First-principles data

Within PBEsol, PbZn4S3Se2 in R3m is found to have an enthalpy of formation of -0.62 eV atom⁻¹.
Within mBEEF, BaSn in R-3m is found to have a mean atomic volume of 42.0 Å^3/atom. When BaSn (Cmcm) is measured, the volume is 38.53 Å³/atom (diffraction).